Simulation summary

hexagonal NaGeAs [P6_3mc]
functional: r²SCAN+rVV10
hole mass in the heaviest direction: 3.29 mₑ
holes' distance to the next band at their edge: 0.85 eV
electrons' least distance to the next band, among the states near their edge: 0.91 eV
holes' least distance to the next band, among the states near their edge: 0.59 eV
mean mass of the heavier carrier: 0.38 mₑ
contrast between the electrons' and the holes' directions: 23.7

rhombohedral Pb2PoSe [R-3m]
functional: HSE06 hybrid DFT
theoretical least direct gap: 0.64 eV

monoclinic TlBi(IO3)4 [Cc]
functional: r²SCAN+rVV10
static dielectric constant: 23.4

trigonal Na3Ge3AsP2 [P3m1]
functional: r²SCAN, averaged at 300 K
mean hole mass: 0.45 mₑ

hexagonal RaLaAgCl6 [P-6]
functional: r²SCAN+rVV10
volume: 26.4 Å³/atom

monoclinic PbSn3Se2S2 [Pm]
functional: r2SCAN meta-GGA
density-of-states mass of the electrons: 0.40 mₑ
electron mass in the lightest direction: 0.18 mₑ
electron mass in the heaviest direction: 0.38 mₑ
electrons' distance to the next band at their edge: 0.81 eV
density-of-states mass of the holes: 1.36 mₑ
hole mass in the lightest direction: 0.19 mₑ

rhombohedral NaCa3Rh3H12 [R-3m]
functional: r2SCAN meta-GGA
density: 4.11 g/cm³
cohesive energy: 3.33 eV/atom
states at Fermi level: 0.097 per eV per atom

trigonal BaGaSnH [P3m1]
functional: an independent-particle absorption spectrum (r²SCAN, shifted to G0W0's gap)
spread of the onset of absorption between polarisations: 0.64 eV
limiting solar efficiency of a film 500 nm thick: 24.6 %
absorption coefficient at 1064 nm: 3.69 per μm
birefringence at 1064 nm: 1.114
refractive index at 1064 nm: 4.20
theoretical height of the onset of absorption above the band gap: 0.03 eV

rhombohedral Zn2Pt3O8 [R-3m]
functional: r2SCAN meta-GGA
formation energy: -0.85 eV/atom

rhombohedral Pb2HgBr6 [R-3]
functional: optB86b-vdW
density: 6.09 g/cm³
energy above competing phases: 31 meV/atom

Lu2BiAs [P63/mmc]
functional: r2SCAN meta-GGA
phonon-limited resistivity at 300 K: 30.2 μΩ cm

orthorhombic Zr2VO5(PO4) [Aem2]
functional: r²SCAN, of the electrons alone, at long wavelengths
refractive index: 1.932
birefringence: 0.183

rhombohedral Zr3O [R-3c]
functional: r2SCAN meta-GGA
volume: 18.0 Å³/atom
measured: volume = 17.83 Å³/atom (diffraction)

orthorhombic KGe2N3 [Cmc2_1]
functional: HSE06 hybrid DFT
volume: 13.0 Å³/atom

hexagonal LiHg2 [P6/mmm]
functional: linear response in PBEsol
electron-phonon coupling λ: 1.72

HgZn4Cl6 [P2221]
functional: r²SCAN+rVV10
volume: 24.0 Å³/atom